Task: estimate the DFT-r2SCAN result for green phase Lu211.
Answer: band gap pressure coefficient -1.3 meV/GPa, calculated derivative of the band gap with respect to ln V 0.18 eV, calculated volume deformation potential of the minimum direct band gap 0.18 eV, volume dependence of the magnetic moment, ∂ln m/∂ln V 0.07 and bulk modulus under hydrostatic loading 140 GPa

Task: estimate the r2SCAN+U result for calcium manganite (CaMnO3) (P6_322).
Answer: band gap pressure coefficient 19.2 meV/GPa, calculated derivative of the band gap with respect to ln V -2.18 eV, calculated volume deformation potential of the minimum direct band gap -2.08 eV, volume dependence of the magnetic moment, ∂ln m/∂ln V 0.31 and bulk modulus under hydrostatic loading 113 GPa
Experimentally, CaMnO3 (orthorhombic perovskite, Pnma) has a bulk modulus of 173.4 GPa (powder, synchrotron XRD in diamond anvil cell).

Q: What does DFT-r2SCAN give for urusovite CuAlO(AsO4)?
A: The band gap pressure coefficient is -5.0 meV/GPa, the calculated derivative of the band gap with respect to ln V is 0.36 eV, the calculated volume deformation potential of the minimum direct band gap is 0.25 eV, the volume dependence of the magnetic moment, ∂ln m/∂ln V is -0.04 and the bulk modulus under hydrostatic loading is 72.2 GPa.

Q: What does DFT-r2SCAN give for double perovskite Sr2HoTaO6 (remark: 4f levels left out)?
A: The band gap pressure coefficient is 14.4 meV/GPa, the calculated derivative of the band gap with respect to ln V is -2.22 eV, the calculated volume deformation potential of the minimum direct band gap is -2.71 eV and the bulk modulus under hydrostatic loading is 154 GPa.